DFT results

Task: estimate the r2SCAN result for V substituting for Mo in W2MoSi6 (C222) (1 in 4).
Answer: lattice constant a 4.584 Å, lattice constant b 7.950 Å, lattice constant c 6.557 Å, mean distance from the doped site to its 10 nearest neighbours 2.576 Å and change in volume per atom -0.511 %

Task: estimate the PET-OMat-S (machine-learned potential) result for the (11$\bar{2}$0) face of rhombohedral InScN$_2$ (R$\bar{3}$m, no. 166) (8.1 Å film).
Answer: surface energy 1.93 J/m2

Experimentally, NbC (Fm-3m) has a work function of 3.8 eV.
Q: What does PBE give for the (0 0 1) face of rock-salt NbC (6.7 Å film)?
A: The work function is 3.56 eV.

In experiments on GaAs (phase not stated), the band gap is 1.42 eV (crystalline material).
Q: What does PBEsol give for WZ GaAs?
A: The calculated band gap is 0.43 eV.

Task: estimate the PBE result for the (11$\bar{2}$0) face of trigonal Pb$_3$Sn$_2$Si$_3$ (P3m1, no. 156) (6.6 Å film).
Answer: density of states within about 0.2 eV of the Fermi level 0.274 states/eV per atom

Task: estimate the LDA result for monoclinic GaInN$_2$ (Cm, no. 8) (remark: doubtful: it includes the strain energy of another functional's geometry).
Answer: formation energy -0.48 eV/atom

Task: estimate the r2SCAN result for tetragonal NaI$_3$O$_8$ (P$\bar{4}$, no. 81).
Answer: volume 16.0 Å³/atom

Q: What does PBEsol give for Sn (P63/mmc)?
A: The density of states within about 0.4 eV of the Fermi level is 0.099 states/eV per atom.

Q: What does PET-OMat-S (machine-learned potential) give for a neutral $\mathrm{S_{Se}}$ center in trigonal Ti$_2$S$_3$Se (P3m1, no. 156) (24-atom cell, from the pure elements) (remark: doubtful: it includes the strain energy of another functional's geometry)?
A: The formation energy is -0.31 eV.

Q: What does PBE give for the (0 0 1) face of monoclinic Al$_3$Ni$_2$Rh (C2/m, no. 12) (18.7 Å film) (remark: doubtful: it includes the strain energy of another functional's geometry)?
A: The surface energy is 1.47 J/m2.

Task: estimate the AM05 result for a neutral As vacancy in InAlPAs (Cc) (32-atom cell, from the pure elements) (remark: doubtful: it includes the strain energy of another functional's geometry).
Answer: formation energy 3.09 eV

In experiments on Si0.8Ge0.2 (alloy, amorphous), the optical gap is 1.62 eV (film, hydrogenated (a-Si1-xGex:H), glow discharge).
Task: estimate the PBE result for a $\mathrm{Sn_{Ge}}$ center (site 2 of 2) in monoclinic GeSi$_4$ (Cm, no. 8) (1 in 6).
Answer: calculated widest gap near the Fermi level 0.459 eV and calculated gap between filled and empty levels 0.459 eV

Q: What does LDA give for rhombohedral GaYO$_3$ (R32, no. 155)?
A: The volume is 11.7 Å³/atom.

When Li3Hg (Fm-3m) is measured, the volume is 17.65 Å³/atom (diffraction).
Task: estimate the PW91 result for cubic Li$_3$Hg (Fm$\bar{3}$m, no. 225).
Answer: volume 16.7 Å³/atom

Task: estimate the PBE result for rhombohedral HfGeSi$_4$N$_8$ (R3m, no. 160) (remark: doubtful: it includes the strain energy of another functional's geometry).
Answer: formation energy -0.73 eV/atom

Q: What does PBEsol give for a $\mathrm{Ni_{Zn}}$ center (site 2 of 2) in trigonal Zn$_4$Cd$_3$MgO$_8$ (P3m1, no. 156) (12.5% Ni)?
A: The net spin moment of the cell is 2.063 μB and the largest spin moment on one atom is 1.551 μB.